PET-OMat-S (machine-learned potential) gives CoPd3Si4 (Pm, no. 6) (external pressure of 8 GPa) a volume of 14 Å³ per atom.
GFN1-xTB (tight binding) predicts that GeSi2N4 (Pm, no. 6) (uniaxial [100] strain of +0.5%) has a volume of 12 Å³ per atom.
SevenNet-0 (machine-learned potential) predicts that ScYAl2O6 (R3, no. 146) has a volume of 10 Å³ per atom.
rigid-ion Morse (force field) gives SrCaZr2O6 (P4/mmm, no. 123) a volume of 14 Å³ per atom.
PBE gives FeCo2Pt (Cm, no. 8) (uniaxial [001] strain of -1.5%) a volume of 12 Å³ per atom.
r2SCAN predicts that Zr6CN5 (P2/m, no. 10) (uniaxial [100] strain of +2.4%) has a volume of 12 Å³ per atom.
SevenNet-l3i5 (machine-learned potential) predicts that Y2O2Se (P-3m1, no. 164) has a volume of 18 Å³ per atom.
In experiments on unstrained BN (F-43m), the volume is 5.91 Å³/atom (diffraction). r2SCAN predicts that w-BN (uniaxial [0001] strain of +3%) has a volume of 6 Å³ per atom.
PBEsol predicts that Ba2TiNbO6 (P4/mmm, no. 123) (external pressure of 7.5 GPa) has a volume of 13 Å³ per atom.
SevenNet-l3i5 (machine-learned potential) gives FeCoMn2B4 (Pm, no. 6) a volume of 8 Å³ per atom.
EAM (force field) gives PtCu3Al8 (C222) (-2% biaxial strain in the (100) plane) a volume of 16 Å³ per atom.
SevenNet-0 (machine-learned potential) predicts that In2TeS (Ima2, no. 46) (remark: doubtful: it relaxed to a cell whose proportions differ from the given one's by over 8%) has a volume of 31 Å³ per atom.
Experiment gives unstrained NaMnPO4 (Pnma) a volume of 11.46 Å³/atom (diffraction). CHGNet 0.3.0 (machine-learned potential) gives maricite NaMnPO4 (Pnma) (-0.5% biaxial strain in the (100) plane) (remark: not the ground state) a volume of 12 Å³ per atom.
RPBE predicts that Pb2CdSe3 (P-3m1, no. 164) has a volume of 29 Å³ per atom.
PET-OMat-S (machine-learned potential) gives Pt3Co5Si8 (Cm, no. 8) a volume of 13 Å³ per atom.
In experiments on SiS2 (I-42d), the volume is 21.34 Å³/atom (diffraction). r2SCAN gives SiS2 (Pa-3) a volume of 16 Å³ per atom.
In experiments on Re (P63/mmc) at ambient pressure, the volume is 14.71 Å³/atom (diffraction). PET-MAD-S 1.6 (machine-learned potential) gives hcp Re (external pressure of 10 GPa) a volume of 14 Å³ per atom.
PBEsol predicts that SnSi4C5 (R3m) (-1.5% uniaxial strain along [11-20]) has a volume of 11 Å³ per atom.
LDA gives HfZrO4 (I41/a, no. 88) a volume of 11 Å³ per atom.
LDA predicts that InGa2AsSb2 (I-4m2, no. 119) (uniaxial [100] strain of -0.5%) has a volume of 28 Å³ per atom.
PET-OMAD-S (machine-learned potential) gives SrPbTi2O6 (P4/mmm, no. 123) a volume of 12 Å³ per atom.
Measurements on AgBr (Fm-3m) find a volume of 24.07 Å³/atom (diffraction). r2SCAN gives AgBr (F-43m) a volume of 30 Å³ per atom.
Experimentally, Ga2O3 (C2/m) at ambient pressure has a volume of 10.44 Å³/atom (273 K, diffraction). PBE+D3(BJ) predicts that alpha-Ga2O3 (R-3c, no. 167) (external pressure of 1.5 GPa) has a volume of 10 Å³ per atom.
PET-OMat-S (machine-learned potential) gives TiFeO4 (C222, no. 21) (uniaxial [110] strain of +1.5%) a volume of 12 Å³ per atom.
PBE+U predicts that EuAs2P8 (Cmc21, no. 36) has a volume of 23 Å³ per atom.
GFN1-xTB (tight binding) predicts that PtNi3Si4 (Pm, no. 6) (-0.5% isotropic strain within the (001) plane) (remark: doubtful: it relaxed to a cell whose proportions differ from the given one's by over 8%) has a volume of 14 Å³ per atom.
r2SCAN predicts that YAl3O6 (C2/m, no. 12) (-2.4% isotropic strain within the (001) plane) has a volume of 11 Å³ per atom.
In experiments on CoPt (P4/mmm), the volume is 13.34 Å³/atom (diffraction). PBEsol predicts that L11 CoPt has a volume of 13 Å³ per atom.
PET-OMAD-S (machine-learned potential) predicts that Ag2Au2TeSe (Amm2, no. 38) (remark: doubtful: it relaxed to a cell whose proportions differ from the given one's by over 8%) has a volume of 23 Å³ per atom.
PET-OMAD-S (machine-learned potential) gives Li4SrSe2Br2 (P4/mmm, no. 123) (uniaxial [110] strain of -0.75%) a volume of 25 Å³ per atom.
MACE-MPA-0 (machine-learned potential) predicts that FeMnCdPb (P4mm, no. 99) (external pressure of 6 GPa) has a volume of 17 Å³ per atom.
In experiments on CrPO4 (Imma), the volume is 11.74 Å³/atom (diffraction). LDA gives beta-CrPO4 (remark: not the ground state) a volume of 10 Å³ per atom.